First-principles data

| crystal | space group | system | method | remark | result | expt. |
|---|---|---|---|---|---|---|
| 2H-NbLiS2 | - | - | r2SCAN meta-GGA | - | average on-site force constant of Li 34 N/m; average on-site force constant of Nb 323 N/m; average on-site force constant of S 178 N/m | - |
| A15 Mo3Si | Pm-3n | - | r2SCAN meta-GGA | - | cell volume per atom 14.6 A^3/atom | volume 14.61 Å³/atom (diffraction) |
| AlLa2N3 | C2/c, monoclinic | - | r2SCAN meta-GGA | - | dimensionless Fröhlich coupling strength for electrons 1.96; electron polaron binding energy E_p 119 meV; electron polaron effective mass 2.0 mₑ; effective LO phonon energy ħω_LO 59 meV | - |
| HfCu4Se4 | I-42m, tetragonal | - | r2SCAN meta-GGA | - | max. phonon frequency 276 1/cm; highest zone-center longitudinal optical phonon frequency 272 1/cm; mean vibrational frequency 137 1/cm; T_D derived from the average phonon frequency 263 K; largest phonon band gap 72 1/cm; vibrational zero-point energy 25.5 meV/atom | - |
| Nb2Ba2O7 | Cmc21, orthorhombic | T/K = 600 | r2SCAN meta-GGA | - | phononic part of the thermal conductivity 1.7 W/m·K; lattice thermal conductivity κ_l in the absence of isotopic disorder 1.7 W/m·K; lattice thermal conductivity at a grain size of 100 nm 1.6 W/m·K; thermal diffusivity due to phonons 0.65 mm²/s; heat capacity at constant volume (C_v) 2.58 MJ/(m³ K); heat-capacity-weighted relative anharmonic linewidth (% of phonon frequency) 7.4 | - |
| PtSm2BaO5 | P4/mbm, tetragonal | - | r2SCAN meta-GGA | - | enthalpy of formation -2.92 eV atom⁻¹ | - |
| high-temperature cubic potassium perchlorate | - | - | r2SCAN meta-GGA | - | Kurtz–Perry effective second-harmonic generation coefficient d_KP 0.43 pm/V; d_max for E(2ω) ∥ E(ω) 0.59 pm/V; RI 1.43; Miller's ratio 0.381 pm/V | KClO4 (Pnma): refractive index 1.4724 (at 589 nm, tabulated value at the sodium D line) |
| Nb3Ba4O10 | I4/mmm, tetragonal | - | r2SCAN meta-GGA | - | vibrational free energy at 50 K 54 meV/atom; vibrational free energy at 100 K 52 meV/atom; vibrational free energy at 200 K 40 meV/atom; vibrational free energy at 298 K 20 meV/atom; vibrational free energy at 600 K -80 meV/atom; vibrational free energy at 1000 K -270 meV/atom | - |
| Ga3Sr3Ge2SbO14 | P321, trigonal | - | r2SCAN meta-GGA | - | elastic constant C11 154 GPa; elastic constant C12 74.8 GPa; elastic constant C13 77.2 GPa; elastic constant C33 205 GPa; elastic constant C44 52.0 GPa; elastic constant C14 -6.7 GPa | - |
| BaCaH2P2O8 | P21/c, monoclinic | - | r2SCAN meta-GGA | - | specific heat capacity at constant volume c_V (T = 298 K) 0.571 J g⁻¹ K⁻¹ | - |
| CH3N4NaO2 | P21/c, monoclinic | - | HSE06 hybrid DFT | - | ε_∞ 2.39; RI 1.55; linear birefringence 0.223; reflectance R (hν < E_g) 0.046; clamped-ion polarisability 8.03 Å³ per formula unit | - |
| Ca4GeN4 | P21/c, monoclinic | n-type carriers | HSE06+SOC | - | Seebeck coefficient (1e+18 cm⁻³ doping, 300 K) -368 uV/K; Seebeck coefficient (1e+19 cm⁻³ doping, 300 K) -181 uV/K; Seebeck coefficient (1e+20 cm⁻³ doping, 300 K) -55 uV/K | - |
| In2Sr3As4 | Pnnm, orthorhombic | - | r2SCAN+rVV10 | - | square root of the per-axis mean-square displacement (MSD) of Sr at 0 K 0.045 Å; square root of the per-axis mean-square displacement (MSD) of In at 0 K 0.040 Å; square root of the per-axis mean-square displacement (MSD) of As at 0 K 0.043 Å | - |
| Sc5SiS4 | I4/m, tetragonal | - | r2SCAN meta-GGA | - | Δa/a_0 in percent at a ΔV/V_0 of 1% 0.34; Δc/c_0 in percent at a ΔV/V_0 of 1% 0.32 | - |
| BaMg2Ti2O7 | Imm2 | electrons | r2SCAN+SOC | - | Seebeck coefficient (1e+18 cm⁻³ doping, 300 K) -686 uV/K; Seebeck coefficient (1e+19 cm⁻³ doping, 300 K) -488 uV/K; Seebeck coefficient (1e+20 cm⁻³ doping, 300 K) -292 uV/K; Seebeck coefficient (1e+21 cm⁻³ doping, 300 K) -113 uV/K | - |
| Y15LuO24 | C2, monoclinic | - | r2SCAN meta-GGA | - | ε(0) 12.8 | - |
| WTa2Ba4O12 | R3m, rhombohedral | - | r2SCAN meta-GGA | - | max. phonon frequency 885 1/cm; highest zone-center longitudinal optical phonon frequency 885 1/cm; mean vibrational frequency 313 1/cm; T_D derived from the average phonon frequency 601 K; largest phonon band gap 36 1/cm; vibrational zero-point energy 58.2 meV/atom | - |
| CdAg2GeTe2Se2 | C2, monoclinic | - | r2SCAN+rVV10 and r2SCAN | - | largest longitudinal component of the piezoelectric stress tensor in any direction 0.24 C/m2; highest longitudinal piezoelectric charge constant d 6.5 pC/N; highest shear-mode piezoelectric charge coefficient 12.2 pC/N; max. longitudinal piezo voltage constant g 54.7 mV m/N; square of the maximum thickness-mode electromechanical coupling factor 0.8 %; largest thickness-shear coupling k² 1.9 % | - |
| CeZnSbO | P4/nmm | at 300 K | r2SCAN meta-GGA | - | phononic part of the thermal conductivity 2.4 W/m·K; lattice thermal conductivity κ_l in the absence of isotopic disorder 2.4 W/m·K; lattice thermal conductivity at a grain size of 100 nm 1.9 W/m·K; thermal diffusivity due to phonons 1.3 mm²/s; heat capacity at constant volume (C_v) 1.85 MJ/(m³ K); heat-capacity-weighted relative anharmonic linewidth (% of phonon frequency) 3.9 | - |
| MnBaF6 | R-3m, rhombohedral | - | r2SCAN+U | - | cell volume per atom 13.8 A^3/atom | - |
| Cs2SiSe4 | C2/m, monoclinic | - | r2SCAN+rVV10 | without LO-TO splitting | ω_max(Γ) 504 1/cm | - |
| TlCs2Cl5 | Pnma, orthorhombic | - | r2SCAN and r2SCAN+rVV10 | has imaginary modes | ε(0) 8.7 | - |
| FeGa2S4 | I-42m | at 300 K | r2SCAN meta-GGA | - | median mean free path of heat carriers 150 nm; median group velocity of heat-carrying phonons 2.7 km/s; median phonon scattering time for heat-carrying modes 49 ps | - |
| ZnCu2SiSeS3 | Cm, monoclinic | - | r2SCAN meta-GGA | - | bandgap temperature coefficient dE_g/dT at 300 K -0.38 meV/K; band gap ZPR -106 meV; total bandgap shift (zero-point + thermal) at 300 K -171 meV; E_g(300 K) − E_g(0 K) -65 meV; Tr(ε_∞)/3 7.10 | - |